Crystal, Space group, experimental value, Theory, Volume [Å³/atom]
AuCu3-type YIn₃, "Pm3̄m, #221", volume 24.33 Å³/atom (diffraction), PET-MAD-S 1.6 (machine-learned potential), 24.5
MoW₂O₉, "Cmmm, #65", -, PET-OMAD-S (machine-learned potential), 15.0